{"formula": "Na2Sn2O5", "sg": "#123", "xc": "DFT (r2SCAN)", "remark": "doubtful: it includes the strain energy of another functional's geometry", "enthalpy of formation [eV per atom]": -1.68}
{"formula": "YIn3O6", "sg": "#146", "case": "constrained to the BiIn3O6 lattice", "xc": "DFT (PBE)", "remark": "doubtful", "hole conductivity effective mass (directional harmonic mean) [m0]": 3.402}
{"formula": "ordered Cd0.375Zn0.625", "sg": "#25", "xc": "DFT (PBEsol)", "V/N [Å^3/atom]": 16.7}
{"formula": "ZrSe2", "sg": "#225", "xc": "DFT (PBE)", "⟨vF⟩ [10⁵ m/s]": 3.281}
{"formula": "Mo2Fe", "sg": "Fmmm", "xc": "PET-OMat-S (machine-learned potential)", "V/N [Å^3/atom]": 14.4}
{"formula": "MnCdCl4", "case": "sheet, on the lattice of MgCdCl4", "xc": "hybrid DFT (HSE06)", "magnetic moment [μB per atom]": 0.83}
{"formula": "SrBaRu2O6", "sg": "Fm-3m", "case": "-4.5% biaxial strain in the (001) plane, other dimensions held", "xc": "DFT (PBE)", "remark": "doubtful", "magnetic moment [μB per atom]": 0.11}
{"formula": "LiSrGaP2", "sg": "I-4m2", "case": "on the lattice of LiBaGaP2", "xc": "DFT (r2SCAN)", "theoretical minimum direct energy gap [eV]": 1.331}
{"formula": "Cu2FeSnS4", "sg": "Fmm2", "xc": "WC", "enthalpy of formation [eV per atom]": -0.35, "experiment": "Cu2FeSnS4 (I-42m): formation enthalpy = -417.3 kJ/mol (298.15 K, calorimetry of reaction from binary sulfides)"}
{"formula": "ordered HfSn0.5Si0.5O4", "sg": "#2", "case": "biaxial ε∥ = -1%, (010) plane", "xc": "HSE06@PBE", "theoretical minimum direct energy gap [eV]": 4.938}
{"formula": "BaLaGaO4", "sg": "#107", "case": "-1.5% axial strain in the [001] direction", "xc": "MACE-MPA-0+D3(BJ) (machine-learned potential)", "V/N [Å^3/atom]": 14.2, "experiment": "unstrained BaLaGaO4 (P212121): volume = 15.42 Å³/atom (diffraction)"}
{"formula": "FeAlNP", "sg": "#156", "xc": "DFT (PBE)", "remark": "not the ground state", "theoretical band gap Eg [eV]": 0.00}
{"formula": "ordered In0.75Ga0.25P", "sg": "#215", "case": "constrained to the In3GaAs4 lattice", "xc": "DFT (PBE)", "remark": "doubtful", "Hill shear modulus [GPa]": 26.22, "isotropic Young's modulus in the Voigt–Reuss–Hill (VRH) scheme [GPa]": 62.62, "C11 [GPa]": 60.25, "C12 [GPa]": 21.09, "C44 [GPa]": 31.88, "Poisson's ratio νH in the Hill approximation": 0.194}
{"formula": "BaPbTi2O6", "sg": "Imm2", "case": "-0.5% biaxial strain in the (001) plane", "xc": "DFT (PBE)", "elastic strain energy [meV atom⁻¹]": 0.608, "average in-plane stress (tensile positive) [GPa]": -1.480}
{"formula": "TaMoTe4", "sg": "#6", "xc": "vdW-DF-cx", "remark": "without LO-TO splitting", "highest phonon wavenumber at q = 0 (without LO–TO splitting) [1/cm]": 253}
{"formula": "Ga7BAs8", "sg": "#6", "xc": "GFN1-xTB (tight binding)", "V/N [Å^3/atom]": 22.4}